First-principles data

Calculations on MgGeNP in P3m1 with hybrid DFT (HSE06) yield a calculated direct gap E_g,dir of 2.809 eV.
Calculations on CaZrCSe in P3m1 with HSE06@PBE yield a calculated direct gap E_g,dir of 2.068 eV.
With MACE-MPA-0 (machine-learned potential), we obtain for Ni3AlBi in P-6m2 a modulus of rigidity (Hill average) of 38.28 GPa, a Hill-averaged Young's modulus of 103.7 GPa, a second-order elastic constant C11 of 177.2 GPa, a second-order elastic constant C12 of 115.3 GPa, a second-order elastic constant C13 of 61.05 GPa and a second-order elastic constant C33 of 241.1 GPa.
With PBE+D2, we obtain for Na2HCl in R-3m an electron effective mass of 0.53 mₑ.
Calculations on NbWAl in P-6m2 with PW91 yield a Fermi-level density of states of 0.682 states/eV per atom and an average electron speed at the Fermi level of 4.370 10⁵ m/s.
With PET-OMat-S (machine-learned potential), we obtain for In7P2As5 in R3m a volume per atom of 28.7 Å³ per atom.
Calculations on Co3AlF12 in Im-3m with PBE+U yield a volume per atom of 13.6 Å³ per atom.
With SevenNet-l3i5 (machine-learned potential), we obtain for Pd3Bi2O2 in R-3m a ΔH_f of -0.24 eV atom⁻¹.
With DFT-PBEsol, we obtain for ScTaO4 (scandium tantalate) in P-4m2 a volume per atom of 10.4 Å³ per atom.
With DFT-PBE, we obtain for HfTaPtZn in P4mm a DOS within ~0.2 eV of E_F of 0.918 states/eV per atom and an average electron speed at the Fermi level of 3.639 10⁵ m/s.
With DFT-PBE, we obtain for Ruddlesden-Popper Ba2PbO4 in I4/mmm (at 20 GPa) a volume change of -14.83 %.
With DFT-PBE, we obtain for Sc2AlN3 in P-3m1 a static dielectric constant κ of 40.0.
Calculations on YSeH in P-6m2 with HSE06@PBE yield a calculated direct gap E_g,dir of 2.841 eV.
With MACE-MPA-0 (machine-learned potential), we obtain for CdZnSnGeO6 in R3 a ΔH_f of -1.61 eV atom⁻¹.
With DFT-PBE, we obtain for TlGaTeSe in Ama2 (remark: doubtful: it includes the strain energy of another functional's geometry) a ΔH_f of -0.44 eV atom⁻¹.
Calculations on ZrPN3 in Amm2 with DFT-PBEsol yield a ΔH_f of -0.94 eV atom⁻¹.
With DFT-PBEsol, we obtain for Ruddlesden-Popper Ba2SnO4 in I4/mmm (-1.5% biaxial strain in the (001) plane) (remark: without LO-TO splitting) a highest Γ-point phonon frequency of 652 1/cm.
With mBJ, we obtain for AlBN2 in Pm (-1.2% biaxial strain in the (001) plane) a calculated band gap of 2.36 eV.
Calculations on ordered Ge0.5Si0.5O2 in P2_1 (+1.5% biaxial strain in the (001) plane) with DFT-PBE yield an electron effective mass of 0.58 mₑ.
Calculations on Bi2Te3 (bismuth telluride) in R-3m with PBE0@PBE yield a calculated band gap of 0.98 eV. Measurements on it find a band gap of 0.13 eV (trigonal).
With DFT-PBEsol, we obtain for Ni2In3 in P-3m1 (at 16 GPa) a volume per atom of 15.5 Å³ per atom. When Ni2In3 (P-3m1) at ambient pressure is measured, the volume is 17.65 Å³/atom (diffraction).
Calculations on Au2ZnSnSe4 in Ama2 with hybrid DFT (HSE06) yield a calculated band gap of 0.00 eV.
With PET-OMat-S (machine-learned potential), we obtain for cubic zirconia in Fm-3m (at 1.5 GPa) a volume per atom of 11.1 Å³ per atom. Experimentally, ZrO2 (Fm-3m) at ambient pressure has a volume of 10.99 Å³/atom (diffraction).
With PET-OMat-S (machine-learned potential), we obtain for CoMn in R-3m a volume per atom of 10.4 Å³ per atom.